Computed values

[DFT-PBEsol] In2BP3 in I-4m2, -2.4% biaxial strain in the (001) plane: volume per atom = 19.5 A^3/atom
[DFT-PBEsol] hafnium diantimonide in P4/nmm: volume per atom = 23.5 A^3/atom [measured: HfSb2 (Pnnm): volume 24.00 Å³/atom (diffraction)]
[r2SCAN+D3(BJ)] SNF in P-421c, at a pressure of 1 GPa: volume per atom = 13.6 A^3/atom
[DFT (LDA)] Ca2MgAu in Cmmm: volume per atom = 24.8 A^3/atom
[SOGGA11] ZnHgSe2 in Cm, +2% uniaxial strain along [001] (remark: without LO-TO splitting): highest Γ-point phonon frequency = 190 cm-1
[DFT-HSE06] ScZrTaO6 in P42nm, +2.4% isotropic strain within the (001) plane: frequency of the lowest Γ-point optical mode (negative values denote imaginary frequencies) = 54.72 cm-1
[DFT-PBEsol] Tl3VSeS3 in R3m: bulk modulus K = 28 GPa
[DFT-PBEsol] CaPd2Zn2 in I4/mmm: N(E) within ~0.2 eV of EF = 0.361 states/eV per atom, GH = 18.90 GPa, VRH-averaged elastic modulus E = 52.84 GPa, C11 = 100.5 GPa, C12 = 64.03 GPa, C13 = 90.10 GPa
[DFT-HSE06] Mg4HgZnO6 in P-3m1: calculated energy gap = 2.60 eV
[rev-vdW-DF2] TaSi in Pnma (remark: doubtful: it includes the strain energy of another functional's geometry): formation energy from the elements = -0.33 eV/atom
[r2SCAN+D3(BJ)-ATM] Rb4KH5 in R-3m: volume per atom = 25.5 A^3/atom
[PET-MAD-S 1.6 (machine-learned potential)] Au6CdAg in Cmmm: frequency of the lowest Γ-point optical mode (negative values denote imaginary frequencies) = 54.71 cm-1
[DFT-r2SCAN] VMnIrNi in Pmmm (remark: doubtful): a = 3.653 Å, lattice parameter b = 3.672 Å, c lattice constant = 3.808 Å, density = 11.60 g/cc, mean nearest-neighbour (NN) spacing = 2.590 Å
[DFT-r2SCAN] Sr2Mg2SiGe in P4mm: a = 4.544 Å, c lattice constant = 7.553 Å, density = 3.456 g/cc, mean nearest-neighbour (NN) spacing = 2.979 Å, shortest Sr–neighbor distance in the first coordination shell = 3.325 Å, distance from Sr to its farthest first-shell neighbor = 3.437 Å
[TASK] BaTiO3 in R-3: calculated energy gap = 4.44 eV [measured: BaTiO3 (phase not stated): band gap 3.41 eV (polycrystal, thermal gap extrapolated to 0 K from high-temperature redox enthalpies, high-temperature equilibrium conductivity)]
[r2SCAN+SOC] Ba4MgZn3Al2 in Cm: formation energy from the elements = -0.20 eV/atom
[vdW-DF3-opt2] CaBiTe3 in C2/m: hole conductivity effective mass (directional harmonic mean) = 0.327 m_e
[DFT-r2SCAN] FrSr2F5 in I4/mmm (remark: without LO-TO splitting): highest Γ-point phonon frequency = 347 cm-1
[DFT-r2SCAN] YScIn2N4 in C2/m, -1.2% isotropic strain within the (001) plane: frequency of the lowest Γ-point optical mode (negative values denote imaginary frequencies) = 122.1 cm-1, relative permittivity εr (electronic contribution, averaged over directions) = 7.988, static refractive index n(0) averaged over directions = 2.826
[MACE-MPA-0 (machine-learned potential)] SrCO3 in Imm2 (remark: without LO-TO splitting): highest Γ-point phonon frequency = 1395 cm-1 [measured: SrCO3 (Pnma): highest zone-centre phonon 1546 cm⁻¹ (298 K, Raman spectroscopy)]
[DFT-PBEsol] Sr3BSbO3 in P63/mmc (remark: doubtful): hole conductivity effective mass (directional harmonic mean) = 0.815 m_e
[DFT-PBEsol] Mg2Pt in I4/mcm, on the lattice of Mg2Ni: resistivity ρ at 300 K = 8.1 μΩ-cm
[r2SCAN+rVV10] AlN in P42/mnm, at 3 GPa: calculated lowest direct band-gap energy E_dir = 4.602 eV [measured: AlN (F-43m): smallest direct gap 5.93 eV (film, spectroscopic ellipsometry)]
[DFT (LDA)] Ga7PSb6 in I-4m2: formation energy from the elements = -0.16 eV/atom
[optB86b-vdW] Ba2Y2Ag2S4TeSe in Amm2 (remark: doubtful: it includes the strain energy of another functional's geometry): mixing enthalpy with respect to Cmcm BaYAgS2Se and Cmcm BaYAgS2Te = 5.814 meV per atom
[DFT-r2SCAN] YAuAgAl in Imm2: a = 4.793 Å, lattice parameter b = 4.797 Å, c lattice constant = 6.795 Å, density = 8.944 g/cc, mean nearest-neighbour (NN) spacing = 2.937 Å, mean separation ⟨d⟩ between aluminum and its 8 closest neighbors = 2.938 Å
[DFT-HSE06] ordered Mo0.5W0.5S3 in P4/n: volume per atom = 26.7 A^3/atom
[LDA (VWN)] ZrTiSe2S2 in P2/m: N(E) within ~0.4 eV of EF = 0.241 states/eV per atom
[PBEsol+SOC] MnVF6 in R-3: N(E) within ~0.2 eV of EF = 0.829 states/eV per atom, maximum site-projected spin moment = 4.307 μB, maximum absolute site-resolved orbital moment m_orb = 0.072 μB
[DFT-PBEsol] cubic perovskite BaMoO3 in Pm-3m: volume per atom = 12.9 A^3/atom
[DFT (LDA)] YTiGe in P4/nmm: N(E) within ~0.4 eV of EF = 1.073 states/eV per atom
[mTASK] half-Heusler HfPtGe in F-43m, +0.8% isotropic strain within the (111) plane: calculated lowest direct band-gap energy E_dir = 1.683 eV